Formation energy: calculated and measured

LiB(OH)4 (Pbca): calculated: r²SCAN -1.664 eV/atom | experiment: -1627.5 kJ/mol, or -1.6867 eV/atom (formation enthalpy)
orthoferrite EuFeO3: calculated: r²SCAN+U -2.512 eV/atom | experiment: -1281 kJ/mol, or -2.655 eV/atom (formation enthalpy, compiled experimental thermochemistry); -1286 kJ/mol, or -2.665 eV/atom (formation enthalpy, 298.15 K, solid-state electrochemical cells and DSC)
α-SrSiO3 (C2/c): calculated: PBE -3.012 eV/atom; r²SCAN -3.271 eV/atom; PBE0 -3.146 eV/atom | experiment: -1601 kJ/mol, or -3.319 eV/atom (formation enthalpy, 298 K); -1633.9 kJ/mol, or -3.3868 eV/atom (formation enthalpy, 298 K)
(NH4)2SO3·H2O (P21/c): calculated: r²SCAN+rVV10 -0.826 eV/atom | experiment: -284.22 kcal/mol for (NH4)2SO3(H2O), or -0.725 eV/atom (formation enthalpy, 298 K)
CaWO4 (I41/a): calculated: HSE06 -2.667 eV/atom; PBEsol -2.7 eV/atom; PBE0 -2.68 eV/atom | experiment: -392.5 kcal/mol, or -2.837 eV/atom (formation enthalpy, 298 K); -1624.2 kJ/mol, or -2.8056 eV/atom (formation enthalpy, scheelite, 298 K); -1645.2 kJ/mol, or -2.8419 eV/atom (formation enthalpy, scheelite, 298.15 K); -387 kcal/mol, or -2.8 eV/atom (formation enthalpy, 298 K)
layered LiCoO2: calculated: r²SCAN -1.751 eV/atom; LDA -1.791 eV/atom; HSE06 -1.707 eV/atom | experiment: -678.1 kJ/mol, or -1.757 eV/atom (formation enthalpy, powder, 298 K, high-temperature oxide melt drop solution calorimetry); -679.6 kJ/mol, or -1.761 eV/atom (formation enthalpy, powder, 300 K)
ThCl4 (I41/amd): calculated: r²SCAN -2.51 eV/atom; r²SCAN+SOC -2.512 eV/atom; PBE -2.215 eV/atom | experiment: -1186.2 kJ/mol, or -2.4588 eV/atom (formation enthalpy, 298 K); -285 kcal/mol, or -2.47 eV/atom (formation enthalpy, 298 K); -1186.6 kJ/mol, or -2.4597 eV/atom (formation enthalpy, 298.15 K)
LaPb3 (Pm-3m): calculated: PBEsol -0.493 eV/atom; r²SCAN -0.573 eV/atom; PBE -0.464 eV/atom | experiment: -49.18 kcal/mol, or -0.5332 eV/atom (formation enthalpy, AuCu3 type, 298 K, DTA); -206 kJ/mol, or -0.533 eV/atom (formation enthalpy, AuCu3 type, 298 K, calorimetry)
Sr(OH)2·H2O (Pmc21): calculated: MACE-MPA-0+D3(BJ) (machine-learned potential) -1.774 eV/atom; PBE+D3(BJ) -1.618 eV/atom; r²SCAN -1.638 eV/atom | experiment: -302.3 kcal/mol for Sr(OH)2(H2O), or -1.639 eV/atom (formation enthalpy, 298 K)
Cs2ThCl6 (P-3m1): calculated: r²SCAN+rVV10 -2.558 eV/atom; PBE -2.226 eV/atom; r²SCAN0 -2.549 eV/atom | experiment: -2128 kJ/mol, or -2.451 eV/atom (formation enthalpy, 298 K, solution calorimetry in hydrochloric acid)
LiNO2·H2O (P21/c): calculated: r²SCAN+rVV10 -1.049 eV/atom; r²SCAN+D4 -1.04 eV/atom | experiment: -676.1 kJ/mol for LiH2NO3, or -1.001 eV/atom (formation enthalpy, 298.15 K, National Bureau of Standards evaluation of thermochemical measurements)
NaO (P-62m): calculated: a learned potential, on a structure that the potential relaxed and DFT didn't, by a learned potential, on a structure that it relaxed and DFT didn't -1.286 eV/atom | experiment: -119.2 kcal/mol for Na2O2, or -1.292 eV/atom (formation enthalpy, 298 K); -510.9 kJ/mol for Na2O2, or -1.324 eV/atom (formation enthalpy, 298 K); -504.6 kJ/mol for Na2O2, or -1.307 eV/atom (formation enthalpy, 298 K); -513.2 kJ/mol for Na2O2, or -1.33 eV/atom (formation enthalpy, hexagonal, 298 K)